{"compound": "rhombohedral ordered Rb1.5KLi0.5As", "space_group": "R-3m, no. 166", "method": "PBEsol", "stiffness matrix element C33 [GPa]": 34.50, "stiffness matrix element C44 [GPa]": 3.96, "ν (Hill average)": 0.288, "polycrystalline P-wave velocity [km/s]": 2.830, "polycrystalline transverse sound velocity [km/s]": 1.545, "Debye temperature from elastic constants [K]": 159.2}
{"compound": "tetragonal FeCo2Ni9", "space_group": "P4/mmm, no. 123", "method": "LDA", "stiffness matrix element C13 [GPa]": 206.6, "stiffness matrix element C33 [GPa]": 347.4, "stiffness matrix element C44 [GPa]": 160.7, "largest local spin magnetic moment μ_spin [Bohr magnetons]": 2.683, "spin-orbit-induced magnetic anisotropy energy (positive for an easy axis) [meV per atom]": -0.020, "E_MCA/V (easy axis positive) [MJ/m³]": -0.322}
{"compound": "cubic Mn2CoSn", "space_group": "F-43m, no. 216", "system": "under 20 GPa", "method": "LDA", "magnetic moment per atom [μB/atom]": 0.75, "expt.": "Mn2CoSn (F-43m) at ambient pressure: saturation moment per atom = 0.745 μB (polycrystal, 5 K, SQUID)"}
{"compound": "cubic AsS", "space_group": "Fm-3m, no. 225", "system": "under 4.5 GPa", "method": "PET-OMat-S (machine-learned potential)", "remark": "doubtful: it includes the strain energy of another functional's geometry", "enthalpy difference with respect to the C2/c structure [meV per atom]": 202.9}